DFT results

1. tetrataenite (NiFe), +2.25% shear strain between [001] and [110]: r²SCAN+SOC near-Fermi-level density of states (DOS, window half-width ≈ 0.2 eV) 0.566 states/eV per atom, maximum spin magnetic moment on a single atom 2.849 μB, largest absolute orbital contribution to an atom's magnetic moment 0.041 μB [lab value: unstrained NiFe (alloy, Fm-3m): ordered moment = 2.6 μB (for Fe, neutron diffuse scattering)]
2. TiMoCN (R3m, no. 160): PBEsol near-Fermi-level density of states (DOS, window half-width ≈ 0.2 eV) 0.388 states/eV per atom, mean magnitude of the group velocity on the Fermi surface 5.311 10⁵ m/s
3. PdAg₆Au₂In₃ (P3m1, no. 156): PBEsol formation energy -0.08 eV atom⁻¹
4. MgTaRh2 (P4/mmm): PBEsol+SOC (remark: doubtful: it relaxed to a cell whose proportions differ from the given one's by over 8%) cell volume per atom 15.4 Å³/atom
5. Fe3Au5CoNi (Pm): EAM (force field) min. optical phonon freq. at Γ (imag. as negative) 81.27 cm⁻¹
6. Nb₃Cr₂Mo₄ (P-3m1, no. 164): optB86b-vdW (remark: doubtful) near-Fermi-level density of states (DOS, window half-width ≈ 0.2 eV) 0.642 states/eV per atom
7. NaLi₃O₄ (P1, no. 1), P1 order: TASK effective mass of electrons 1.24 m_e
8. CsCaI₃ (Cmcm, no. 63): r²SCAN directionally averaged hole effective mass (harmonic mean) 1.026 m_e
9. LiCrS₂ (C2/m, no. 12): PBEsol avg. NN distance at the Cr site (6 neighbors) 2.378 angstrom
10. V₃GaC₂ (P6₃/mmc, no. 194): LDA near-Fermi-level density of states (DOS, window half-width ≈ 0.4 eV) 0.552 states/eV per atom
11. YbSrTi2O6 (I-42m), at 4 GPa: PBEsol+SOC (remark: 4f levels left out) calculated energy gap 2.32 eV
12. GeFe₂O₄ (Fd-3m, no. 227), -1% biaxial strain in the (111) plane: r²SCAN (remark: doubtful: the run may have ended in a false, metastable or unconverged electronic or spin state) near-Fermi-level density of states (DOS, window half-width ≈ 0.4 eV) 0.421 states/eV per atom, maximum spin magnetic moment on a single atom 3.692 μB, strain energy 5.981 meV atom⁻¹, average in-plane normal stress (+ tensile, − compressive) -1.854 GPa [lab value: unstrained GeFe2O4 (Fd-3m): ordered moment = 4.05 μB (for Fe, 1.8 K, neutron powder diffraction)]